Simulation summary

1. YInSc$_{2}$Te$_{2}$ in P4mm, biaxially strained by +0.8% in the (001) plane: PET-OMat-S (machine-learned potential) lowest optical phonon at the zone centre (negative if imaginary) 24.09 cm⁻¹
2. Ba$_{2}$LaZrO$_{6}$ in C2/m, uniaxially strained by -2.4% along [010]: optB88-vdW density of states within about 0.2 eV of the Fermi level 1.063 states/eV per atom
3. cadmium dichloride (CdCl$_{2}$) in P4$_{2}$/mnm: PBEsol volume 25 Å³ per atom [measured: CdCl2 (R-3m): volume = 24.94 Å³/atom (diffraction)]
4. La3ZnGa2 in P4/mmm: r2SCAN (remark: without LO-TO splitting) highest zone-center phonon frequency 126 cm⁻¹
5. Mg$_{3}$Pd$_{2}$PtGa$_{3}$ in P$\bar{6}$2m: OFR2 (remark: doubtful: it includes the strain energy of another functional's geometry) formation energy -0.6 eV per atom
6. ScTiRu in P$\bar{6}$2m: PBEsol elastic constant C33 162.6 GPa, elastic constant C44 43.73 GPa, Poisson's ratio (Hill average) 0.392, longitudinal speed of sound in a polycrystal 5.314 km/s, transverse speed of sound in a polycrystal 2.241 km/s, elastic Debye temperature 291.9 K
7. Pb2Cd2S3Te in Cm, +1.6% uniaxial strain along [010]: HSE06 calculated band gap 1.3 eV
8. Hg$_{3}$S$_{2}$Se in C2/c: TM calculated band gap 1.6 eV
9. FrKI$_{2}$ in R$\bar{3}$m, biaxially strained by +1.5% in the (0001) plane: PBEsol volume 51 Å³ per atom
10. Ba$_{2}$Ag$_{5}$LaSe$_{5}$S in Cm: r2SCAN+rVV10 mean electron effective mass 0.63 electron masses
11. barium fluorozirconate (BaZrF$_{6}$) in Cmme, (001) biaxial strain, ε$_{∥}$ = +3%, ε$_{⊥}$ = 0: GW (G0W0 from HSE06) calculated smallest direct gap 11.01 eV
12. tetrachloroplumbane (PbCl$_{4}$) in I$\bar{4}$2m, external pressure of 3 GPa: sX-LDA volume 24 Å³ per atom [measured: PbCl4 (C2/c) at ambient pressure: volume = 30.40 Å³/atom (150 K, diffraction)]
13. In$_{6}$NP$_{2}$As$_{3}$ in P3m1, biaxially strained by +1% in the (0001) plane: LC-ωPBE calculated smallest direct gap 3.930 eV, energy relative to the unstrained cell 2.541 meV/atom, mean in-plane stress, positive in tension 1.676 GPa
14. Li$_{2}$HgSnTeSe$_{3}$ in Cm: AM05 (remark: doubtful: it includes the strain energy of another functional's geometry) formation energy -0.6 eV per atom
15. yttrium monoaluminate (YAlO$_{3}$) in P3m1, (0001) biaxial strain, ε$_{∥}$ = -3%, ε$_{⊥}$ = 0: DD-r2SCANH calculated smallest direct gap 6.512 eV
16. Sc$_{3}$Pd in Immm: r2SCAN lattice constant a 3.438 Å, lattice constant b 4.888 Å, lattice constant c 10.04 Å, density 4.747 g/cm³, mean distance to the nearest neighbour 2.788 Å, mean distance from Pd to its 8 nearest neighbours 2.855 Å
17. γ-trisilicon tetranitride in Fd$\bar{3}$m, biaxially strained by +1% in the (111) plane: HSE06 lowest optical phonon at the zone centre (negative if imaginary) 316.4 cm⁻¹
18. dolomite-type BaB$_{2}$SnO$_{6}$: MACE-MPA-0 (machine-learned potential) volume 13 Å³ per atom
19. B2 rhodium aluminide, biaxially strained by +2% in the (111) plane: PET-OMat-S (machine-learned potential) energy relative to the unstrained cell 11.95 meV/atom, mean in-plane stress, positive in tension 6.862 GPa
20. GeSi2 in P-3m1, +3% biaxial strain in the (0001) plane: SCAN+rVV10 volume 22 Å³ per atom
21. Cs2KMoF6 in Fm-3m: LDA largest spin moment on one atom 1.632 μB
22. KScS$_{2}$ in R$\bar{3}$m: WC formation energy -1.9 eV per atom
23. CaCo$_{3}$SnGe in P$\bar{6}$m2: PBEsol+SOC density of states within about 0.2 eV of the Fermi level 0.988 states/eV per atom
24. Zn$_{4}$Te$_{3}$O in P$\bar{4}$3m: HSE06 formation energy -0.6 eV per atom
25. magnesium indium selenide (MgIn$_{2}$Se$_{4}$) in I$\bar{4}$2m: PBEsol lowest optical phonon at the zone centre (negative if imaginary) 62.53 cm⁻¹
26. cubic aluminium arsenide, biaxially strained by +1.5% in the (001) plane: LDA energy relative to the unstrained cell 3.384 meV/atom, mean in-plane stress, positive in tension 1.598 GPa
27. HfSnPtSe6 in R3, at 3 GPa: rVV10 volume 24 Å³ per atom
28. Pt$_{2}$AuCu$_{3}$ in P4/mmm: r2SCAN volume 14 Å³ per atom
29. silicon(IV) sulfide (SiS$_{2}$) in C222$_{1}$: PBEsol lowest optical phonon at the zone centre (negative if imaginary) -45.87 cm⁻¹, mean electronic relative permittivity 5.488, long-wavelength refractive index (mean over directions) 2.343
30. BaSrSe2O6 in R-3: PBEsol bulk modulus 49 GPa
31. BaTiP2S8 in P-3, +4.5% biaxial strain in the (0001) plane, other dimensions held: WC calculated smallest direct gap 0.949 eV
32. MgSc3O in Pm-3m, +1.5% shear strain between [110] and [001]: revTPSS density of states within about 0.2 eV of the Fermi level 0.538 states/eV per atom, energy relative to the unstrained cell 0.955 meV/atom, shear stress 1.148 GPa